First-principles data

Formula  Space group  Functional  Modulus of rigidity (G) [GPa]  E-modulus [GPa]  ν  Crystal density [g/cm3]  Modulus of hydrostatic compression [GPa]  Universal elastic anisotropy index  lab value
Fe3Ir  P4/mmm  r²SCAN  104  269  0.29  11.7  218  0.56  -
BiInSc₄N₂  #187  r²SCAN  64.4  161  0.25  6.33  108  0.10  -
Ag₂SbBS₄  #31  r²SCAN  19.2  52.0  0.36  4.83  58.1  3.1  -
HfZn₂O₄  #12  r²SCAN  48.6  127  0.31  6.96  81.7  2.8  -
Cr₂ZnSe₄  #227  r²SCAN  37.6  97.4  0.29  5.51  78.5  0.25  density = 5.49 g/cm³ (spinel, pycnometric), bulk modulus = 74.2 GPa (powder, 300 K, synchrotron XRD in diamond anvil cell)
Y2CoAs  Amm2  r²SCAN  54.0  133  0.23  5.98  81.5  0.29  -
ZnCeB₅O₁₀  #14  r²SCAN+U  74.5  193  0.30  4.41  158  0.55  -
GeSbSe  C2/m  r²SCAN+rVV10  15.0  37.6  0.25  5.34  23.5  2.1  -
CaCo₃C₄O₁₂  #1  r²SCAN+U  38.4  104  0.36  3.68  113  2.1  -
RhFeCa₃O₆  #167  r²SCAN+U  67.5  174  0.29  4.79  136  0.36  -
Ag₃IrSc₄  #123  r²SCAN  25.5  70.8  0.39  7.59  103  6.1  -
SrLa2O4  Fd-3m  r²SCAN  32.5  87.6  0.35  5.19  94.5  0.39  -
In₂Y₆C  #225  r²SCAN  43.9  106  0.21  5.45  60.3  0.14  -
Mg4Pd2Cu  R-3m  r²SCAN  25.1  67.8  0.35  5.08  74.2  0.19  -
CrB-type YbSi  Cmcm  r²SCAN  50.9  122  0.20  7.67  67.8  0.29  density = 8.169 g/cm³ (X-ray)
Rh₃CaC  #221  r²SCAN  82.0  214  0.31  8.49  186  0.15  -
epsilon-Al₈Fe₅  -  r²SCAN  55.2  146  0.32  4.81  133  0.35  -
In₂NiYb  #63  r²SCAN  34.2  88.8  0.30  9.24  73.0  0.88  -
GaAu₃Ba  #129  r²SCAN  22.7  61.6  0.36  11.2  70.1  1.2  -
MnBaSe₂  #14  r²SCAN+rVV10  13.6  36.4  0.33  4.70  35.0  2.6  -
AgEuSb  #194  r²SCAN+rVV10  32.8  81.3  0.24  8.01  45.9  0.67  shear modulus = 30.4 GPa (hexagonal, Ag site fully occupied, ceramic, ultrasonic sound velocities), Young's modulus = 75.5 GPa (hexagonal, Ag site fully occupied, ceramic, ultrasonic sound velocities), Poisson's ratio = 0.24 (polycrystal, from ultrasonic longitudinal and shear sound speeds), bulk modulus = 48.9 GPa (hexagonal, Ag site fully occupied, ceramic, ultrasonic sound velocities)
Ga₂ZnIrSc₄  #166  r²SCAN  50.6  130  0.29  6.65  101  1.6  -
Ga₂PdEr  #63  r²SCAN  56.5  145  0.28  9.57  111  0.52  -
MnPO₄ (manganese(III) phosphate)  #2  r²SCAN+U  41.0  100  0.22  3.37  45.6  4.4  MnPO4 (purpurite, Pnma): density = 3.4 g/cm³